Simulation summary

compound, space group, system, lab value, method, remark, result
chalcopyrite copper aluminum ditelluride, -, -, "band gap = 2.18 eV (single crystal, 80 K, absorption edge from transmission and reflection)", DD-RSH-CAM, -, computed maximum gap around the Fermi energy 2.356 eV; computed E_gap (HOMO-LUMO) 2.356 eV
MgAl2Se4, I-4, "point defect Sb_{Se}, substituted fraction x = 1/20", -, DD-RSH-CAM, doubtful, computed maximum gap around the Fermi energy 2.032 eV
Ra2ScSbO6, Fm-3m, "point defect Ti_{Sc}, substituted fraction x = 1/4", -, LDA, -, computed maximum gap around the Fermi energy 2.649 eV; computed E_gap (HOMO-LUMO) 0.000 eV
cubic scandium oxide, Ia-3, "point defect Sr_{Sc} (site 1 of 2), substituted fraction x = 1/16", undoped Sc2O3 (Ia-3): band gap = 6.0 eV (approximate), r²SCAN-L, -, computed maximum gap around the Fermi energy 3.921 eV; computed E_gap (HOMO-LUMO) 0.000 eV
germanium disulfide (GeS2), I-42d, "point defect Zn_{Ge}, substituted fraction x = 1/10", undoped GeS2 (phase not stated): band gap = 3.4 eV, HSE06, -, computed maximum gap around the Fermi energy 2.901 eV; computed E_gap (HOMO-LUMO) 0.098 eV; net μ_spin per cell 2 μ_B; maximum site-projected spin moment 0.286 μ_B
SiC2N4, Pn-3m, "point defect Ni_{C}, substituted fraction x = 1/16", -, HSE06, -, computed maximum gap around the Fermi energy 3.233 eV; computed E_gap (HOMO-LUMO) 2.356 eV
Na2ThP2, P-3m1, "Si substituting for P, 1 in 18", -, r2SCAN, -, computed maximum gap around the Fermi energy 1.193 eV; computed E_gap (HOMO-LUMO) 0.000 eV
trirutile nickel tantalate, -, -, -, AM05+U, -, computed maximum gap around the Fermi energy 2.751 eV; computed E_gap (HOMO-LUMO) 2.751 eV
Pt2SSe3, -, "Sb substituting for Se (site 5 of 6) in a sheet, 16.7% Sb", -, r2SCAN, -, computed maximum gap around the Fermi energy 1.009 eV; computed E_gap (HOMO-LUMO) 0.000 eV
HMnOCl, Cmc2_1, "point defect Mn_{Cl}^{×}, 32-atom host supercell", -, PBEsol, doubtful, computed maximum gap around the Fermi energy 0.379 eV
MgCd3Se2Te2, P3m1, "point defect S_{Se} (site 1 of 4), substituted fraction x = 1/12", -, HSE06, -, computed maximum gap around the Fermi energy 1.138 eV; computed E_gap (HOMO-LUMO) 1.138 eV
BiInO3, Pnma, "Cd substituting for Bi, 1 in 8", -, HISS, -, computed maximum gap around the Fermi energy 2.898 eV; computed E_gap (HOMO-LUMO) 1.377 eV; net μ_spin per cell 1 μ_B; maximum site-projected spin moment 0.220 μ_B
BaMnP2S8, P-3, -, -, SOGGA, -, computed maximum gap around the Fermi energy 0.543 eV; computed E_gap (HOMO-LUMO) 0.543 eV
Te6Se17IO6, P1, -, -, r2SCAN, -, computed maximum gap around the Fermi energy 0.505 eV; computed E_gap (HOMO-LUMO) 0.273 eV
Hf3SnO8, P2, "Zr substituting for Hf (site 1 of 3), 1 in 6", -, evGW0@r²SCAN, -, computed maximum gap around the Fermi energy 5.898 eV; computed E_gap (HOMO-LUMO) 5.898 eV
chalcopyrite CuBSe2, -, "point defect Ti_{Cu}, substituted fraction x = 1/8", -, RS-DDH, "doubtful: the moment doesn't fit the electron count, so bands are partly filled on this k-mesh", computed maximum gap around the Fermi energy 0.899 eV; computed E_gap (HOMO-LUMO) 0.000 eV; net μ_spin per cell 2.75 μ_B; maximum site-projected spin moment 1.662 μ_B
Re2SSe2Te, P-1, -, -, LC-ωPBE, -, computed maximum gap around the Fermi energy 6.166 eV; computed E_gap (HOMO-LUMO) 6.166 eV
double perovskite Bi2MnNiO6, P2_1/c, "point defect Sb_{Bi}, substituted fraction x = 1/8", -, BEEF-vdW, -, computed maximum gap around the Fermi energy 0.538 eV; computed E_gap (HOMO-LUMO) 0.538 eV
Cs2ZrCl4Br2, C2/m, -, -, HSE06, -, computed maximum gap around the Fermi energy 4.473 eV; computed E_gap (HOMO-LUMO) 4.473 eV
LiNbFeSn, F-43m, "point defect Ru_{Fe}, substituted fraction x = 1/8", -, HSE06, -, computed maximum gap around the Fermi energy 1.108 eV; computed E_gap (HOMO-LUMO) 1.108 eV
Ga5Al3N7P, Cm, "Mn substituting for Al (site 2 of 3), 1 in 6", -, HSE06, "doubtful: the moment doesn't fit the electron count, so bands are partly filled on this k-mesh", computed maximum gap around the Fermi energy 1.103 eV; computed E_gap (HOMO-LUMO) 0.000 eV; net μ_spin per cell 5 μ_B; maximum site-projected spin moment 4.403 μ_B
Sr3Mn2O7, I4/mmm, -, -, HSE06, not the ground state, computed maximum gap around the Fermi energy 0.848 eV; computed E_gap (HOMO-LUMO) 0.848 eV; maximum site-projected spin moment 2.668 μ_B
mercury selenide (HgSe), -, "point defect Vac_{Se}^{×} in a sheet, 32-atom host supercell", -, HSE03, -, computed maximum gap around the Fermi energy 1.564 eV; computed E_gap (HOMO-LUMO) 1.564 eV
MgHg2Zn2Se5, I-4m2, "point defect Ca_{Mg}, substituted fraction x = 1/5", -, DD-PBE0, -, computed maximum gap around the Fermi energy 1.291 eV; computed E_gap (HOMO-LUMO) 1.291 eV